DFT results

Compound; Space group; Case; Functional; Remark; Result; experiment
Li2CdSiTe4; I-42m; -; r²SCAN; -; volume 30.6 Å³/atom; -
lead tin magnesium telluride Pb2Sn2MgTe5; R3m; -; PET-OMat-S (machine-learned potential); without LO-TO splitting; highest zone-center phonon frequency 202 cm-1; -
MgSiCl6; R-3; -; HSE; -; calculated smallest direct gap 4.495 eV; -
vanadium molybdenum oxide V2MoO8; Cmm2; +1% biaxial strain in the (010) plane; PET-OMAD-S (machine-learned potential); -; volume 13.1 Å³/atom; unstrained V2MoO8 (Cmm2): volume 13.18 Å³/atom (diffraction)